DFT results

Crystal & Symmetry & Case & Theory & Remark & Result & measured \\
\hline
cubic GaCoRhMn & F$\bar{4}$3m & - & LDA & - & elastic constant C44 134.6 GPa; largest spin moment on one atom 2.942 μB; magnetocrystalline anisotropy (positive for an easy axis) 0.000 meV/atom; magnetocrystalline anisotropy per volume (positive for an easy axis) 0.000 MJ/m³; orbital moment of the most magnetic element 0.036 μB; Poisson's ratio (Hill average) 0.324 & - \\
3R-WSe$_2$ & R3m & - & r2SCAN+rVV10 & - & elastic constant C44 14.37 GPa; Poisson's ratio (Hill average) 0.216 & - \\
Ti2Fe3As2 & R3m & - & MACE-MPA-0+D3(BJ) (machine-learned potential) & - & elastic constant C44 78.59 GPa; Poisson's ratio (Hill average) 0.359; longitudinal speed of sound in a polycrystal 6.975 km/s; transverse speed of sound in a polycrystal 3.270 km/s; elastic Debye temperature 469.7 K & - \\
Cu2SiGeAs2S2 & R3m & 1 + 1 superlattice & MACE-MPA-0 (machine-learned potential) & - & elastic constant C44 23.61 GPa; Poisson's ratio (Hill average) 0.313; longitudinal speed of sound in a polycrystal 4.684 km/s; transverse speed of sound in a polycrystal 2.445 km/s; elastic Debye temperature 299.8 K & - \\
HfZrNi2Cu2Al2 & P-3m1 & 2 + 2 superlattice & PET-OMat-S (machine-learned potential) & - & elastic constant C44 60.76 GPa; Poisson's ratio (Hill average) 0.296; longitudinal speed of sound in a polycrystal 5.288 km/s; transverse speed of sound in a polycrystal 2.848 km/s; elastic Debye temperature 384.4 K & - \\
tetragonal PbPtPdYb & P4/mmm & 1 + 1 superlattice & MACE-MPA-0 (machine-learned potential) & - & elastic constant C44 34.67 GPa; Poisson's ratio (Hill average) 0.329; longitudinal speed of sound in a polycrystal 2.758 km/s; transverse speed of sound in a polycrystal 1.394 km/s; elastic Debye temperature 170.3 K & - \\
trigonal ZnMnSr$_2$O$_2$S$_2$ & P3m1 & - & PET-OMat-S (machine-learned potential) & - & elastic constant C44 29.84 GPa; Poisson's ratio (Hill average) 0.301; longitudinal speed of sound in a polycrystal 4.916 km/s; transverse speed of sound in a polycrystal 2.621 km/s; elastic Debye temperature 319.4 K & - \\
hexagonal AuCuTi & P6/mmm & 1 + 1 superlattice & PET-OMat-S (machine-learned potential) & - & elastic constant C44 22.90 GPa; Poisson's ratio (Hill average) 0.359; longitudinal speed of sound in a polycrystal 4.172 km/s; transverse speed of sound in a polycrystal 1.958 km/s; elastic Debye temperature 263.1 K & - \\
tetragonal CoRu$_2$Sc$_3$ & P4/mmm & - & MACE-MPA-0 (machine-learned potential) & - & elastic constant C44 45.28 GPa; Poisson's ratio (Hill average) 0.306; longitudinal speed of sound in a polycrystal 5.675 km/s; transverse speed of sound in a polycrystal 3.002 km/s; elastic Debye temperature 394.6 K & - \\
tetragonal MnTaO$_2$F$_4$ & P4/mmm & 1 + 1 superlattice & PET-OMat-S (machine-learned potential) & - & elastic constant C44 33.05 GPa; Poisson's ratio (Hill average) 0.292; longitudinal speed of sound in a polycrystal 6.400 km/s; transverse speed of sound in a polycrystal 3.467 km/s; elastic Debye temperature 462.7 K & - \\
tetragonal Ru$_2$MnSb & P4/mmm & - & PET-OMat-S (machine-learned potential) & - & elastic constant C44 105.2 GPa; Poisson's ratio (Hill average) 0.297; longitudinal speed of sound in a polycrystal 5.506 km/s; transverse speed of sound in a polycrystal 2.961 km/s; elastic Debye temperature 396.6 K & - \\
tetragonal AgMgAs & P4/nmm & - & PET-OMAD-S (machine-learned potential) & - & elastic constant C44 23.12 GPa; highest zone-centre vibration of the computed cell 239.4 cm⁻¹; Poisson's ratio (Hill average) 0.334; longitudinal speed of sound in a polycrystal 4.224 km/s; transverse speed of sound in a polycrystal 2.108 km/s; elastic Debye temperature 265.7 K & - \\
tetragonal NbAs & I4$_1$md & - & GGA-PBEsol & - & elastic constant C44 94.06 GPa; Poisson's ratio (Hill average) 0.269; longitudinal speed of sound in a polycrystal 6.137 km/s; transverse speed of sound in a polycrystal 3.451 km/s; elastic Debye temperature 443.4 K & Debye temperature 450 K (Weyl semimetal phase, single crystal, calorimetric, thermal relaxation calorimetry) \\
tetragonal CuKC$_2$ & P4/mmm & - & PET-MAD-S 1.6+D3(BJ) (machine-learned potential) & - & elastic constant C44 1.80 GPa; highest zone-centre vibration of the computed cell 1947 cm⁻¹; Poisson's ratio (Hill average) 0.289 & - \\
tetragonal Mg$_2$SrBaSi$_2$ & P4mm & - & PET-OMAD-S (machine-learned potential) & - & elastic constant C44 23.10 GPa; Poisson's ratio (Hill average) 0.208; longitudinal speed of sound in a polycrystal 4.643 km/s; transverse speed of sound in a polycrystal 2.818 km/s; elastic Debye temperature 311.7 K & - \\
hexagonal Ga$_3$Cu$_2$Sc & P6/mmm & - & PET-OMAD-S (machine-learned potential) & - & elastic constant C44 49.38 GPa; highest zone-centre vibration of the computed cell 296.9 cm⁻¹; Poisson's ratio (Hill average) 0.270; longitudinal speed of sound in a polycrystal 4.944 km/s; transverse speed of sound in a polycrystal 2.775 km/s; elastic Debye temperature 371.3 K & - \\
tetragonal Al$_2$MgSe$_4$ & I$\bar{4}$ & - & PET-OMAD-S (machine-learned potential) & - & elastic constant C44 28.26 GPa; Poisson's ratio (Hill average) 0.273; longitudinal speed of sound in a polycrystal 3.985 km/s; transverse speed of sound in a polycrystal 2.226 km/s; elastic Debye temperature 252.5 K & - \\
tetragonal AgTlS & P4/nmm & - & PET-OMat-S (machine-learned potential) & - & elastic constant C44 3.30 GPa; highest zone-centre vibration of the computed cell 219.7 cm⁻¹; Poisson's ratio (Hill average) 0.377 & - \\
Heusler AlCo$_2$Ta & - & - & HSE & - & elastic constant C44 156.4 GPa; largest spin moment on one atom 1.373 μB; Poisson's ratio (Hill average) 0.234; longitudinal speed of sound in a polycrystal 5.956 km/s; transverse speed of sound in a polycrystal 3.510 km/s; elastic Debye temperature 491.3 K & ordered moment 0.75 μB (for Co) \\
CuInSe2 & P-4m2 & - & PBEsol+D3(BJ) & - & elastic constant C44 30.30 GPa; Poisson's ratio (Hill average) 0.359; longitudinal speed of sound in a polycrystal 4.058 km/s; transverse speed of sound in a polycrystal 1.903 km/s; elastic Debye temperature 223.1 K & CuInSe2 (I-42d): Poisson's ratio 0.35 (polycrystal, 295 K, from pulse-echo speeds of sound); CuInSe2 (chalcopyrite, I-42d): Debye temperature 221.9 K; CuInSe2 (diamond-like, I-42d): longitudinal speed of sound 3.77 km/s (literature experiment), transverse speed of sound 2.1 km/s (literature experiment) \\
rhombohedral Zn$_5$CdSe$_3$S$_3$ & R3 & 1 + 1 superlattice & Stillinger-Weber (force field) & - & elastic constant C44 34.72 GPa; highest zone-centre vibration of the computed cell 439.1 cm⁻¹; Poisson's ratio (Hill average) 0.306; longitudinal speed of sound in a polycrystal 5.264 km/s; transverse speed of sound in a polycrystal 2.781 km/s; elastic Debye temperature 329.6 K & - \\
tetragonal Pt$_3$Nb & I4/mmm & - & MACE-MPA-0 (machine-learned potential) & - & elastic constant C44 148.8 GPa; highest zone-centre vibration of the computed cell 147.1 cm⁻¹; Poisson's ratio (Hill average) 0.317; longitudinal speed of sound in a polycrystal 4.933 km/s; transverse speed of sound in a polycrystal 2.556 km/s; elastic Debye temperature 337.8 K & - \\
CsZnP & P63/mmc & - & PET-OMAD-S (machine-learned potential) & - & elastic constant C44 16.68 GPa; highest zone-centre vibration of the computed cell 313.0 cm⁻¹; Poisson's ratio (Hill average) 0.219; longitudinal speed of sound in a polycrystal 3.919 km/s; transverse speed of sound in a polycrystal 2.350 km/s; elastic Debye temperature 256.9 K & - \\
Au2NiGa & I4/mmm & - & SevenNet-l3i5 (machine-learned potential) & doubtful: it relaxed to a cell whose proportions differ from the given one's by over 8% & elastic constant C44 29.66 GPa; highest zone-centre vibration of the computed cell 179.4 cm⁻¹; Poisson's ratio (Hill average) 0.446; longitudinal speed of sound in a polycrystal 3.343 km/s; transverse speed of sound in a polycrystal 1.045 km/s; elastic Debye temperature 141.2 K & - \\